With GGA-PBEsol, we obtain for NaAgCdGeSe$_4$ in I$\bar{4}$, no. 82 (uniaxially strained by +0.5% along [100]) a frequency of the lowest Γ-point optical mode (negative values denote imaginary frequencies) of 19.76 cm⁻¹. With GGA-PBEsol, we obtain for Sc2O3 in P-421c an ε$_∞$ (isotropic average) of 4.036, a direction-averaged n(0) of 2.009 and a birefringence Δn (n$_e$ − n$_o$) of -0.001. As measured, Sc2O3 (Ia-3) has an electronic permittivity of 4 (from n squared) and a refractive index of 1.88 (at 550 nm). With r2SCAN meta-GGA, we obtain for rhombohedral RaCaSe2 in R-3m, rhombohedral (at the lattice parameters of RaPbSe2) a frequency of the lowest Γ-point optical mode (negative values denote imaginary frequencies) of 73.84 cm⁻¹, an ε$_∞$ (isotropic average) of 4.857, a direction-averaged n(0) of 2.204 and a birefringence Δn (n$_e$ − n$_o$) of 0.017. With r2SCAN meta-GGA, we obtain for hafnium phosphide (Hf$_4$P) in Pm$\bar{3}$m, no. 221 a formation enthalpy of -0.27 eV atom⁻¹. Calculations on PbInFeF6 in P3m1 with HSE06 hybrid DFT yield a magnetic moment per atom of 0.56 μB/atom. Calculations on VPt in P4/mmm (+1.5% biaxial strain in the (100) plane) with DFT-LDA yield a volume of 13.8 Å3/atom. Experimentally, unstrained VPt (P4/mmm) has a volume of 14.08 Å³/atom (diffraction). Calculations on scandium rubidium copper oxide (Sc$_3$RbCu$_2$O$_6$) in C2/m, no. 12 with r2SCAN meta-GGA yield a formation enthalpy of -2.60 eV atom⁻¹. With LAK, we obtain for manganese iron hafnium antimonide (MnFe$_2$Hf$_3$Sb$_6$) in P$\bar{3}$1m, no. 162 a calculated E$_{gap}$ of 0.00 eV. Calculations on Li$_2$AgSO$_4$F in P$\bar{4}$2m, no. 111 with BLYP yield a volume of 12.8 Å3/atom. Calculations on In3P2N in Imm2 with HSE06 hybrid DFT yield a calculated minimum direct band gap of 0.241 eV. With PET-OMAD-S (machine-learned potential), we obtain for Au$_5$Sn intermetallic in P$\bar{1}$, no. 2 a maximum zone-centre phonon frequency ω$_{max}$ of the modelled cell of 134.9 cm⁻¹. With GGA-PBEsol, we obtain for gallium aluminum arsenide (GaAlAs$_2$) in P3m1, no. 156 (+1.5% equibiaxial strain in (0001)) a volume of 23.3 Å3/atom.